In experiments on unstrained PtS (P42/mmc), the volume is 18.36 Å³/atom (diffraction).
Task: estimate the revTPSS result for PtS (P42/mmc) (-1.5% uniaxial strain along [100]).
Answer: volume per atom 18.4 Å^3/atom

Task: estimate the r2SCAN result for Hg2Zn3SSe4 (R3m) (+1.2% biaxial strain in the (11-20) plane).
Answer: volume per atom 25.0 Å^3/atom

Q: What does PET-OMat-S (machine-learned potential) give for ZnInAsSe (R3m)?
A: The volume per atom is 26.9 Å^3/atom.

Experiment gives unstrained W (Pm-3n) a volume of 16.42 Å³/atom (diffraction).
Task: estimate the r2SCAN result for W (Pm-3n) (-2.4% biaxial strain in the (110) plane).
Answer: volume per atom 15.7 Å^3/atom

As measured, unstrained GaN (P63mc) has a volume of 11.52 Å³/atom (diffraction).
Task: estimate the HSE06 result for wurtzite GaN (P63mc) (+2.4% uniaxial strain along [11-20]).
Answer: volume per atom 11.5 Å^3/atom

Q: What does PBEsol give for Be2SSe (I-42d) (pressurized to 15 GPa)?
A: The volume per atom is 13.6 Å^3/atom.

Experimentally, NbPt2 (Immm) has a volume of 15.60 Å³/atom (diffraction).
Q: What does r2SCAN+SOC give for NbPt2 (Cmcm)?
A: The volume per atom is 16.2 Å^3/atom.

Experiment gives CoGa (Pm-3m) a volume of 11.98 Å³/atom (diffraction).
Task: estimate the BLYP result for B2 CoGa (Pm-3m).
Answer: volume per atom 12.7 Å^3/atom

Task: estimate the r2SCAN result for Mg2VTaN4 (P2/m).
Answer: volume per atom 10.0 Å^3/atom

Q: What does LDA give for CsRbO (F-43m)?
A: The volume per atom is 25.3 Å^3/atom.

Q: What does PET-MAD-S 1.6 (machine-learned potential) give for Zn2SnSiSb2P2 (P1)?
A: The volume per atom is 24.7 Å^3/atom.

Q: What does HISS give for ZrTiNi2Ge4 (P4mm)?
A: The volume per atom is 15.0 Å^3/atom.

Task: estimate the PBEsol result for CaCoAgGe2 (F222).
Answer: volume per atom 17.8 Å^3/atom

Task: estimate the LDA result for Mg6SSe5 (C2/m).
Answer: volume per atom 19.2 Å^3/atom

Task: estimate the MACE-MPA-0 (machine-learned potential) result for Ga2Al3Se8 (C2/m).
Answer: volume per atom 22.8 Å^3/atom

Task: estimate the SevenNet-l3i5 (machine-learned potential) result for MgSnSe2 (P3m1).
Answer: volume per atom 29.3 Å^3/atom

Task: estimate the vdW-DF2 result for Au2AgZn (P4mm).
Answer: volume per atom 19.4 Å^3/atom

Q: What does WC give for ScIrCoGa (F-43m)?
A: The volume per atom is 14.0 Å^3/atom.

Q: What does HSE06 give for BeZnSi2Sb4 (I-4)?
A: The volume per atom is 25.9 Å^3/atom.

Q: What does r2SCAN give for alpha-ThSi2-type LaGe2?
A: The volume per atom is 24.1 Å^3/atom.

Task: estimate the PBEsol result for Ca3SbBrCl2 (P4/mmm).
Answer: volume per atom 29.9 Å^3/atom

Task: estimate the PBEsol result for Ga5As3Sb2 (R3m).
Answer: volume per atom 25.0 Å^3/atom

Task: estimate the mBEEF result for Sn2GeSi (P3m1) ((11-20) in-plane biaxial strain of +1.5%).
Answer: volume per atom 28.4 Å^3/atom

Task: estimate the SevenNet-0 (machine-learned potential) result for Ce6IrO12 (R-3).
Answer: volume per atom 14.8 Å^3/atom

In the lab, SrBr2 (P4/n) shows a volume of 32.22 Å³/atom (diffraction).
Q: What does r2SCAN give for beta-SrBr2?
A: The volume per atom is 33.9 Å^3/atom.

Task: estimate the r2SCAN result for Cu2FeI4 (I-42m).
Answer: volume per atom 31.6 Å^3/atom

Q: What does r2SCAN give for FeGe2 (I4/mcm) (pressurized to 3 GPa)?
A: The volume per atom is 13.9 Å^3/atom.

Task: estimate the HSE06 result for ScInAl2O6 (P-3m1).
Answer: volume per atom 10.6 Å^3/atom

Task: estimate the PBEsol result for CaLaPTe (R3m).
Answer: volume per atom 28.9 Å^3/atom

Q: What does HSE06 give for Y2VPt3 (R-3m)?
A: The volume per atom is 18.8 Å^3/atom.

Task: estimate the r2SCAN result for CdPb2S3 (Immm).
Answer: volume per atom 24.5 Å^3/atom

Q: What does PET-OMat-S (machine-learned potential) give for ScNbMoGa (P4mm) ((110) in-plane biaxial strain of -0.5%)?
A: The volume per atom is 17.7 Å^3/atom.